Simulation summary

alpha-tungsten monoboride, (112) facet / DFT-r2SCAN / workfunction: 4.78 eV
Ti3Ag2 (space group I4/mmm, No. 139) / DFT-r2SCAN / ΔE_f: 0.00 eV per atom
La8ZrTi7Sb8O48 (space group P312, No. 149), (10-11) facet / DFT-r2SCAN / surface energy γ: 0.98 J/m²
delta-NiIn / DFT-r2SCAN / density ρ: 9.54 g cm⁻³ / signed distance to the hull of all other phases (positive above): 106 meV per atom / cohesion energy: 3.64 eV per atom / D(E_F): 0.43 per eV per atom
AgCuHgSnTe4 (space group I-4), (312) surface / DFT-r2SCAN / surface energy γ: 0.34 J/m²
Pt3Au (space group R-3m, No. 166), (0001) facet / DFT-r2SCAN / energy of hydrogen adsorption with the regularized-restored SCAN (r²SCAN) functional: -0.58 eV / energy of sulfur adsorption with the regularized-restored SCAN (r²SCAN) functional: -2.097 eV / E_ads(H) − E_ads(S) (r2SCAN): 1.51 eV
NiSn(BO3)2 (space group R-3) / DFT-HSE06 / V/N: 9.5 Å³/atom
Ta18CdGe11 (space group C2, No. 5) / DFT-r2SCAN / calculated electronic band gap: 0.00 eV
BiScTe3 (space group R3m, No. 160), neutral tellurium vacancy, Te-rich conditions / r²SCAN+rVV10 / ΔE_f: 1.84 eV
orthorhombic Sm(CO3)(OH) (space group P2_12_12_1, No. 19), (001) facet / DFT-r2SCAN / surface energy γ: 0.44 J/m²
SmAgAs2 (space group Pnma, No. 62), (211) facet / DFT-r2SCAN / surface energy γ: 0.98 J/m²
KNaSe (space group P4/nmm, No. 129) / r²SCAN+rVV10 / V/N: 28.2 Å³/atom [lab value: KNaSe (Pnma): volume = 28.00 Å³/atom (diffraction)]
spinel magnesium indium sulfide / DFT-r2SCAN / r2SCAN electronic dielectric constant: 5.61
La3Rh2 (space group R-3, No. 148) / DFT-r2SCAN (remark: the magnetic order is undecided) / largest local moment: 0.02 μB / μ_0M_s: 0.02 T / magnitude of the spin polarization at the Fermi level: 11 %
ThNi2 (space group P6/mmm), (10-12) surface, no spin / DFT-r2SCAN / workfunction: 3.24 eV
La2Pt3Ge (space group Pmm2, No. 25) / r²SCAN+rVV10 / ΔE_f: -1.13 eV per atom